Simulation summary

Compound	Space group	Case	Theory	Remark	Result	measured
Mg6Ag5Sn	No. 12	V_Ag (q = 0) defect (site 3 of 3), 24-atom supercell, referenced to the pure elements	MS-B86bl	doubtful: it includes the strain energy of another functional's geometry	E_form 0.76 eV	-
Cu9ZnGa2	No. 123	Cu_Ga (q = 0) defect, 48-site supercell	r²SCAN	-	average outward breathing displacement of the defect's nearest neighbours -0.018 Å; maximum host-atom displacement 0.019 Å	-
CsKOs2F12	No. 166	-	SevenNet-0 (machine-learned potential)	-	atomic volume 17.9 Å3/atom	-
V2Pd5Au	No. 139	-	HSE	not the ground state	calculated energy band gap 0.00 eV	-
Y3Pt2AuZn3	No. 189	-	GGA-PBEsol	-	calculated energy band gap 0.00 eV	-
BaMgPt2In	No. 119	Ni_Pt defect, 10% Ni doping	GGA-PBEsol	-	near-Fermi-level density of states (DOS, window half-width ≈ 0.4 eV) 0.489 states/eV per atom	-
Li2O	Fm-3m	Ni substituting for Li, 1 in 32	sX-LDA	doubtful	calculated largest energy gap near the Fermi level 2.516 eV	undoped Li2O (Fm-3m): band gap = 8.0 eV
TiIrCuAl	F-43m	(110) surface, 4.3 Å film	r²SCAN	-	average nearest-neighbor distance 2.500 Å; slab thickness d between the centres of the outermost atoms 2.293 Å; minimum interatomic distance 2.470 Å	-
Ba2Pd6SiP	No. 166	V_Pd (q = 0) defect, 30-site supercell	GGA-PBEsol	-	near-Fermi-level density of states (DOS, window half-width ≈ 0.4 eV) 0.371 states/eV per atom	-
Pt5S5Se3Te2	No. 156	I_Se defect (site 1 of 3), 1/9 substitution	r2SCAN+D3(BJ)	-	lattice parameter along the a axis 3.714 Å; c 25.83 Å; average distance from the dopant site to its 3 nearest neighbors 2.755 Å; volume change per atom 1.565 %	-
CeNi2As2	P4/nmm	(100) surface, 4.2 Å film	HSE	-	near-Fermi-level density of states (DOS, window half-width ≈ 0.2 eV) 0.443 states/eV per atom	-
CrTi2MoN4	No. 156	-	MACE-MPA-0 (machine-learned potential)	-	compression modulus 329 GPa	-